First-principles data

- TiPSe (space group Immm), (100) surface, 10.0 Å film: v2-sregTM calculated E_g 0.00 eV
- Al₄CuNiWRu (space group Fmm2, orthorhombic): vdW-DF calculated E_g 0.00 eV
- barium zirconium nitride BaZrN₂ (space group P4/nmm, tetragonal), (100) face, 10.3 Å thin film: DFT-LDA calculated E_g 1.35 eV [measured: bulk BaZrN2 (P4/nmm): band gap 1.97 eV (polycrystal, optical absorption edge)]
- CaMgMo2O8 (space group P422): HSE03 calculated E_g 3.88 eV
- tin bismuth telluride Sn₄BiTe₅ (space group I4/m, tetragonal): optB86b-vdW calculated E_g 0.00 eV
- lanthanum tin selenide La₂SnSe, (010) thin film, approximately 12 Å thick, indexed in the ordered unit cell, with Y on the outermost La sites: DFT (PBEsol) calculated E_g 0.00 eV
- DyCuOSe (space group P4/nmm): HSE06 hybrid DFT (remark: not the ground state; doubtful) calculated E_g 2.52 eV
- Pd₃Au₃In₂ intermetallic (space group Pmmm, orthorhombic): DFT (PBEsol) calculated E_g 0.00 eV
- CaScZnGa intermetallic, (110) thin film, about 7 Å thick, with lanthanum in place of the outermost calcium: DFT-LDA calculated E_g 0.00 eV
- TiRhCuSn intermetallic (space group F4̄3m, cubic), (110) face, 4.4 Å thin film: HISS+SOC calculated E_g 0.00 eV
- O3-sodium titanium disulfide (space group R3̄m, rhombohedral): HSE06 hybrid DFT calculated E_g 0.00 eV
- MgIrZn intermetallic, (110) thin film, about 9 Å thick, with aluminum in place of the outermost magnesium: HISS+SOC calculated E_g 0.00 eV